First-principles data

MS-PBEl gives CuBS2 (space group I-42d, No. 122) (+3% biaxial strain in the (110) plane) a theoretical energy gap of 2.08 eV. In experiments on CuBS2 (I-42d), the optical gap is 3.61 eV (at an unstated temperature, by diffuse reflectance, on a powder).

PBEsol gives GdSc5TeO12 (space group P1, No. 1) a theoretical energy gap of 3.06 eV.

rVV10 gives TeOBr2I2 (space group C2/m, No. 12) (on the lattice of WOBr2I2) a theoretical energy gap of 0.00 eV.

r2SCAN predicts that Rb2CaCl2I2 (space group I4/mmm, No. 139) (at 6 GPa) has a theoretical energy gap of 4.47 eV.

r2SCAN+D3(BJ) gives SiS2 (space group P21/c) a theoretical energy gap of 3.41 eV.

rSCAN gives lead titanium selenide (PbTiSe3) (space group P4mm, No. 99) (remark: doubtful: the gap is so narrow that the bands may be crossed or inverted) a theoretical energy gap of 0.13 eV.

LDA gives Cd4Zn2Se2Te3S (space group P1, No. 1) (+1% biaxial strain in the (100) plane) a theoretical energy gap of 0.45 eV.

r2SCAN predicts that Pb3STe2 (space group P-3m1, No. 164) has a theoretical energy gap of 0.91 eV.

HSE06 gives the Nb-V-W compound NbV4W (space group F-43m, No. 216) a theoretical energy gap of 0.00 eV.

rVV10 gives tungstenite (tungsten disulphide) (space group P63/mmc, No. 194) a theoretical energy gap of 0.94 eV. Experimentally, it has a band gap of 1.3 eV (single crystal, p-type).

HSEsol gives zirconium(IV) sulfide (space group P63mc, No. 186) (on the lattice of VS2) a theoretical energy gap of 0.00 eV. Experimentally, unstrained ZrS2 (C6, P-3m1) has a band gap of 1.68 eV (indirect).

evGW@r2SCAN gives ordered NaAl0.5Ga0.5S2 (space group I-4, No. 82) a theoretical energy gap of 5.58 eV.

r2SCAN predicts that Pb4MgS3Se2 (space group I4mm) has a theoretical energy gap of 1.03 eV.

HISS predicts that Ga3Al2N4P (space group Cm, No. 8) has a theoretical energy gap of 1.94 eV.

WC predicts that rock-salt ZnO (space group Fm-3m) has a theoretical energy gap of 1.03 eV. When ZnO (wurtzite, P63mc) is measured, the band gap is 3.44 eV (single crystal, 10 K, photoluminescence).

PBEsol predicts that calcium silver phosphide (CaAg4P2) (space group Cmmm, No. 65) (at 5 GPa) has a theoretical energy gap of 0.00 eV.

HSE06 predicts that Ta4Mo5 (space group P-3m1) has a theoretical energy gap of 0.00 eV.

MS1 predicts that TaFePtPd (space group I-4m2) (-1% biaxial strain in the (001) plane) has a theoretical energy gap of 0.00 eV.

GW (G₀W₀@r2SCAN) predicts that Pb3SnS4 (space group R-3m) has a theoretical energy gap of 0.55 eV.

HSE06 gives calcium platinum gallium oxide (Ca2PtGaO6) (space group R-3, No. 148) (at 12 GPa) a theoretical energy gap of 0.00 eV.

r2SCAN predicts that GaAlNP (space group P3m1, No. 156) (+1.5% uniaxial strain along [0001]) has a theoretical energy gap of 0.00 eV.

TM predicts that Sc2MgSe4 spinel has a theoretical energy gap of 1.25 eV. Experiment gives it an optical gap of 2.3 eV (a weak edge, below a stronger one near 2.8 eV, at 295 K, from a Tauc plot of absorption, on a powder).

r2SCAN+D4 gives InS (space group R3m) a theoretical energy gap of 1.27 eV. In experiments on InS (orthorhombic, Pnnm), the band gap is 2.11 eV (single crystal, 10 K, optical absorption).

optB86b-vdW gives ordered Zr1.5Ti0.5NbN3 (space group C2/m, No. 12) a theoretical energy gap of 0.00 eV.

HSE06 predicts that ordered Zr2.5Ti0.5Si2 (space group P4/m, No. 83) has a theoretical energy gap of 0.00 eV.

DD-RSH-CAM gives rhombohedral C3S (space group R3m, No. 160) (-2.4% biaxial strain in the (10-10) plane) a theoretical energy gap of 6.67 eV.

r2SCAN gives sodium tin arsenide (NaSnAs) (space group R3m, No. 160) a theoretical energy gap of 0.66 eV. Experimentally, NaSnAs (P63mc) has a band gap of 0.65 eV (powder, diffuse reflectance).

HSE06 gives the Mo-Ru compound MoRu3 (space group Pmm2, No. 25) a theoretical energy gap of 0.00 eV.

HSE06 predicts that SiO2 (space group Pna21) has a theoretical energy gap of 7.49 eV. In experiments on SiO2 (amorphous, fused silica), the band gap is 8.9 eV.

HSE06 predicts that the Zr-Cu compound Zr4Cu (space group I4/mmm, No. 139) (on the lattice of Zr4Ag) has a theoretical energy gap of 0.00 eV.

LDA+SOC gives the Ta-V-Mo compound Ta2VMo3 (space group P4/mmm, No. 123) a theoretical energy gap of 0.00 eV.

HSE06 gives the Ta-Pd compound TaPd2 (space group Immm, No. 71) (-2.25% uniaxial strain along [001], other dimensions held) a theoretical energy gap of 0.00 eV.